Simulation summary

Compound  Symmetry  System  Functional  Remark  Bulk modulus B [GPa]  expt.
Lu4InGaN2  P-6m2  -  DFT-HSE06  -  103  -
Hf2Si  I4/mcm  -  BEEF-vdW  -  146  -
AlTi4W5  P4/mmm  -  EAM (force field)  doubtful: it relaxed to a cell whose proportions differ from the given one's by over 8%  233  -
Pb3Zn3SeTe5  P2/m  -  PET-OMAD-S (machine-learned potential)  -  49  -
F2OP2Sr2Ti2  I4/mmm  -  SevenNet-l3i5 (machine-learned potential)  -  76  -
CdNi5  Cmmm  -  DFT-PBEsol  -  189  -
BSe  P63/mmc  -  r2SCAN+rVV10  -  108  -
F2HK  R-3m  -  SevenNet-0 (machine-learned potential)  -  18  F2HK (I4/mcm): bulk modulus 25.1 GPa (powder)
Nb3Si2  P4/mbm  -  DFT-HSE06  -  212  -
AlMn5Si2  I4/mmm  -  rVV10  -  206  -
LaO6Sr2Ta  R-3  -  MACE-MPA-0 (machine-learned potential)  -  118  -
C2PbSeZr4  P-6m2  in the Zr4SnC2Se lattice  MACE-MPA-0 (machine-learned potential)  -  153  -
MnCrAl6  P4/mmm  -  MACE-MPA-0 (machine-learned potential)  -  102  -
Hf2NbGa2  P4/mbm  on the lattice of Ta2NbGa2  DFT-r2SCAN  -  212  -
LaPRhSi  P4/nmm  -  PET-OMat-S (machine-learned potential)  -  98  -
O6Sc2Sr3  I4/mmm  -  rigid-ion Morse (force field)  -  106  -
rocksalt ClK  Fm-3m  -  vdW-DF2  -  23  bulk modulus 18.2 GPa
Nb2Os  P-3m1  -  MACE-MPA-0 (machine-learned potential)  -  305  -
TiVCr2N4  Pmmm  -  PET-OMat-S (machine-learned potential)  -  245  -
H4PdSr2  I4/mmm  -  SOGGA11  -  31  -
Cd4Hg3S6Se  R3m  -  PET-OMat-S+D3(BJ) (machine-learned potential)  -  56  -
RbCaSbCl6  P312  -  PET-OMat-S (machine-learned potential)  -  12  -
MgY2  I4/mmm  -  DFT-HSE06  -  43  -
AuCuS  Cmcm  -  PET-MAD-S 1.6 (machine-learned potential)  -  61  -